[diffusion Monte Carlo on cohesion (with LDA's fixed nodes)] Mg3O6Te [No. 146]: atomisation energy per atom calculated with diffusion QMC = 4.59 eV per atom
[the learned potential PET-OMATPES, at its own relaxed structure and not DFT's] FeGa [No. 221]: volume V after geometry optimisation with a machine-learned force field = 12.63 Å³/atom, MLIP formation energy (MLIP-relaxed structures) = 0.093 eV per atom, ΔE_MLIP vs. competing phases (all phases MLIP-relaxed) = 213 meV/atom; vs experimental value: FeGa (R-3m): volume = 13.33 Å³/atom (diffraction)
[DFT (r2SCAN)] BaBi3Fe5K2MnO15 [No. 59]: modulus of rigidity = 58 GPa, elastic modulus = 150 GPa
[r2SCAN+rVV10] MgSc2Se4 spinel: atomic volume = 24.6 Å³/atom